Computed values

Within HSE06, the (110) surface plane of Sr2CaBN3 (#123) (d_slab = 5.2 Å) is found to have a calculated band gap E_g of 1.82 eV.
Pt6Al7InSi (P1) was studied in HSE06, where its calculated band gap E_g equals 0.00 eV.
A sheet of TiTe5 (#63) (1-layer) was studied in HSE06+D3(BJ), where its calculated band gap E_g equals 0.00 eV.
Sc6Zr2Ag (#189) was studied in WC, where its calculated band gap E_g equals 0.00 eV.
Within HISS, MoCo3Ni4 (I4/mmm) is found to have a calculated band gap E_g of 0.00 eV.
LaLuW3O12 (Cc) was studied in HSE06, where its calculated band gap E_g equals 5.20 eV.
The (100) surface plane of dicalcium cuprate (#71) (d_slab = 9.7 Å) was studied in HSEsol, where its calculated band gap E_g equals 0.00 eV. In experiments on bulk Ca2CuO3 (Immm), the band gap is 1.7 eV (electron spectroscopy).
TaCr2S6 (#162) was studied in r2SCAN+D3(BJ), where its calculated band gap E_g equals 0.00 eV.